Calculations on BaLa2O3 in P-3m1 with DFT (LDA) yield a DOS near E_F (about ±0.2 eV) of 0.368 states/eV per atom.
With hybrid DFT (HSE06), we obtain for ordered ScTe0.5Se0.5 in P63/mmc (remark: doubtful: it includes the strain energy of another functional's geometry) a formation enthalpy of -1.59 eV/atom.
Calculations on CaZnP in C2/m (ε_[010] = +3%, uniaxial) with DFT (LDA) yield a volume per atom of 20.0 Å³/atom.
With DFT-PBEsol, we obtain for ordered Ge0.5Si0.5S2 in I-4 a formation enthalpy of -0.51 eV/atom.
Calculations on LaMgNi2Ga2 in P-3m1 with DFT (r2SCAN) yield a DOS near E_F (about ±0.2 eV) of 0.569 states/eV per atom.
With SCAN, we obtain for ordered In0.75Ga0.25 in Pm-3m a DOS near E_F (about ±0.2 eV) of 0.464 states/eV per atom and a mean Fermi speed of 11.58 10⁵ m/s.
Calculations on K3AlP2 in Ibam (+2.4% (001) biaxial strain, out-of-plane dimension fixed) with DFT-PBEsol yield a lowest ω_opt(Γ) (< 0 if imaginary) of 59.30 cm^-1.
With PET-OMat-S (machine-learned potential), we obtain for Ca2CuO3 in Immm (ε_[100] = -1%, uniaxial) (remark: without LO-TO splitting) a maximum zone-center phonon frequency (no LO-TO splitting) of 625 cm^-1. In the lab, unstrained Ca2CuO3 (Immm) shows a highest zone-centre phonon of 670 cm⁻¹ (powder, FTIR transmission).
With DFT (r2SCAN), we obtain for In4AlPSb4 in R3m a lowest ω_opt(Γ) (< 0 if imaginary) of 28.42 cm^-1.
Calculations on Ce2O2Se in P-3m1 with AM05+U yield a net magnetization of 0.40 μB per atom.
With DFT (r2SCAN), we obtain for CaBi2S2O2 in Cm a density of 5.464 g cm⁻³, an average distance from each atom to its closest neighbor of 2.332 Å, a unit-cell parameter a of 12.47 Å, a b of 3.739 Å, a lattice constant c of 7.698 Å and a β angle of the conventional unit cell of 110.2 deg.
With r²SCAN+SOC, we obtain for Mo2SnPb3 in Fmm2 a calculated bandgap of 0.00 eV.
Calculations on Cd2PbS2Se in P1 with DFT (LDA) yield a calculated bandgap of 0.86 eV.
Calculations on Mn2FeCoHfZrSi4 in P2 with r²SCAN+rVV10 yield a net magnetization of 0.82 μB per atom.
With DFT-PBEsol, we obtain for TiCu2Ir in Pmm2 a volume per atom of 13.2 Å³/atom.
Calculations on H2InBr5 in P1 with r²SCAN+D3(BJ) yield a lowest ω_opt(Γ) (< 0 if imaginary) of 23.59 cm^-1.
With DFT (LDA), we obtain for Ca3InN in Pm-3m a formation enthalpy of -0.84 eV/atom.
Calculations on Zn3STe2 in Cc with hybrid DFT (HSE06) yield a calculated bandgap of 2.29 eV.
With DFT (LDA), we obtain for MgCu2Sn in P4/mmm a formation enthalpy of -0.03 eV/atom.
Calculations on Mg2Cd2Zn2Se5S in C2 with DD-r²SCANH yield a calculated bandgap of 2.92 eV.
With DFT-PBEsol, we obtain for BaPdZnAl in R3m a formation enthalpy of -0.47 eV/atom.
Calculations on TiSnSe4 in C2/m (+2.4% biaxial strain in the (100) plane) with rVV10 yield a DOS near E_F (about ±0.2 eV) of 0.414 states/eV per atom, a strain energy of 6.930 meV atom⁻¹ and a ⟨σ_∥⟩ (tension positive) of 1.883 GPa.
Calculations on Ni2Cu2Al in I4/mmm (+2% isotropic strain within the (001) plane) with EAM (force field) yield a strain energy of 1.567 meV atom⁻¹ and a ⟨σ_∥⟩ (tension positive) of 1.049 GPa.
Calculations on ZnGa3 in P-6m2 (using the ZnAl3 cell parameters) with HISS yield a DOS near E_F (about ±0.2 eV) of 0.315 states/eV per atom and a mean Fermi speed of 11.57 10⁵ m/s.